Computed values

With DFT-r2SCAN, we obtain for Na3Sr3AsSb2 (space group P-62m) (at 6 GPa) a volume of 26.6 Å³/atom. With PET-OMat-S (machine-learned potential), we obtain for PdCu4In (space group Cmmm) a volume of 14.1 Å³/atom. With DFT-r2SCAN, we obtain for Sc2PdCuAl4 (space group Amm2) a volume of 16.7 Å³/atom. With DFT-PBEsol, we obtain for TiAl5 (space group R-3c) a volume of 16.0 Å³/atom. Calculations on GdCo3B2 (space group P6/mmm) with DFT-PBEsol yield a volume of 10.6 Å³/atom. When it is measured, the volume is 11.29 Å³/atom (diffraction). Calculations on KNa2Au3SbP (space group R3m) (biaxial ε_∥ = +1.6%, (0001) plane) with PET-OMat-S (machine-learned potential) yield a volume of 26.2 Å³/atom. With DFT-PBEsol, we obtain for zinc diarsenide (ZnAs2) (space group P-3m1) a volume of 18.4 Å³/atom. As measured, ZnAs2 (P21/c) has a volume of 23.29 Å³/atom (diffraction). With DFT-r2SCAN, we obtain for CaInGa2 (space group Cmcm) a volume of 22.3 Å³/atom. Calculations on AgCuIn2 (space group Amm2) with r²SCAN+SOC yield a volume of 19.2 Å³/atom. Calculations on IrIn6 (space group P4/mmm) with DFT-HSE06 yield a volume of 24.1 Å³/atom. Calculations on KAuSeS (space group Pmc21) with SevenNet-0 (machine-learned potential) yield a volume of 27.5 Å³/atom. Calculations on c-boron arsenide (6 GPa) with AFQMC yield a volume of 13.1 Å³/atom. When BAs (F-43m) at ambient pressure is measured, the volume is 13.63 Å³/atom (diffraction).